We ran PBE on zinc-blende Si0.5Ge0.5 and found that its volume is 22 Å³ per atom.

When MnFeNi in I4mm (-1.5% biaxial strain in the (001) plane) is calculated with PET-OMat-S (machine-learned potential), the volume is 11 Å³ per atom.

We ran PBE on TaVS5 in I4mm and found that its volume is 32 Å³ per atom.

When GeTiO3 in Pm-3m is calculated with WC, the volume is 11 Å³ per atom.

Measurements on MnO (Fm-3m) find a volume of 10.98 Å³/atom (diffraction). When MnO in R-3m is calculated with rigid-ion Morse (force field) (remark: doubtful), the volume is 11 Å³ per atom.

Experimentally, GeZr3O8 (I-42m) has a volume of 10.91 Å³/atom (diffraction). We ran PBE on GeZr3O8 in Amm2 and found that its volume is 11 Å³ per atom.

Experimentally, SnSe (Fm-3m) has a volume of 27.27 Å³/atom (diffraction). We ran PET-OMat-S (machine-learned potential) on rock-salt SnSe and found that its volume is 28 Å³ per atom.

We ran PBEsol on Ga2AlPAs2 in P3m1 (biaxially strained by -0.75% in the (11-20) plane) and found that its volume is 22 Å³ per atom.

When ordered Cd0.5Zn0.5S0.5Se0.5 in P3m1 (biaxially strained by +1.5% in the (11-20) plane) is calculated with LDA, the volume is 23 Å³ per atom.

When NbCd in Pmma (biaxially strained by +1% in the (001) plane) is calculated with PBEsol, the volume is 19 Å³ per atom.

When KLuHf2O6 in Amm2 (under 8 GPa pressure) is calculated with MACE-MPA-0 (machine-learned potential), the volume is 13 Å³ per atom.

We ran SevenNet-0 (machine-learned potential) on ordered CsSn0.5Ge0.5Cl3 in Pm and found that its volume is 39 Å³ per atom.

When ReMoS2Te2 in P3m1 (biaxially strained by -2% in the (0001) plane) is calculated with optB88-vdW, the volume is 21 Å³ per atom.

When ZrNb2MoN4 in Cm is calculated with PBE, the volume is 11 Å³ per atom.

Experimentally, unstrained Sr3Ru2O7 (I4/mmm) has a volume of 12.96 Å³/atom (diffraction). We ran PBEsol on Sr3Ru2O7 in I4/mmm (-1.5% strain applied along the [110] axis) and found that its volume is 13 Å³ per atom.

When ordered Sb2Se0.5Te2.5 in Cm (under 3 GPa pressure) is calculated with r²SCAN+D3(BJ), the volume is 29 Å³ per atom.